Calculated properties

crystal, space group, system, functional, remark, result, experiment
WRu, Pm-3m, -, AM05+SOC, -, magnetic moment 0.24 μB per atom, -
trifluoroiodomethane, Cmc2_1, "(010) biaxial strain, ε = +1.5%", HSE06+D3, -, unit-cell parameter a 8.211 Å; unit-cell parameter b 10.74 Å; c 4.995 Å; density ρ 2.953 g/cm³; average nearest-neighbor distance ⟨dNN⟩ 1.495 Å; shortest C nearest-neighbour distance 1.334 Å, -
ordered Zn0.4Hg0.6Te, I-4m2, with the lattice vectors of Cd2Hg3Te5, DFT-PBEsol, -, Voigt–Reuss–Hill shear modulus 16.66 GPa; modulus of elasticity (Hill average) 42.04 GPa; second-order elastic constant C11 54.99 GPa; second-order elastic constant C12 11.35 GPa; second-order elastic constant C13 22.31 GPa; second-order elastic constant C33 43.08 GPa, -
LiZrRhPb, F-43m, -, DFT-PBEsol, without LO-TO splitting, highest optical phonon frequency at Γ 369 1/cm, -
CaGa2SSe3, P1, -, DFT-HSE06, -, enthalpy of formation -1.13 eV per atom, -
carbon disulfide, Cmce, pressure: 4 GPa, TASK, -, calculated smallest direct gap 2.971 eV, -
Mg6SnO8, Fm-3m, -, DFT-r2SCAN, -, volume per atom 10.3 Å3/atom, -
UCuAs2, P4/nmm, +0.5% biaxial strain in the (001) plane, DFT-r2SCAN, -, volume per atom 19.1 Å3/atom, -
Ba6NiCu, P-31c, -, DFT-HSE06, -, minimum optical phonon frequency ω_min at the Γ point (imaginary modes negative) 24.91 1/cm, -
Mg2PN3, Cmce, -, DFT-PBEsol, -, volume per atom 10.1 Å3/atom, Mg2PN3 (Cmc21): volume = 10.87 Å³/atom (diffraction)
Sc10Sb3P5Te2, Amm2, -, MACE-MPA-0 (machine-learned potential), -, minimum optical phonon frequency ω_min at the Γ point (imaginary modes negative) 47.23 1/cm, -
TaMoC2, P-6m2, -, HSEsol, -, minimum optical phonon frequency ω_min at the Γ point (imaginary modes negative) 155.2 1/cm, -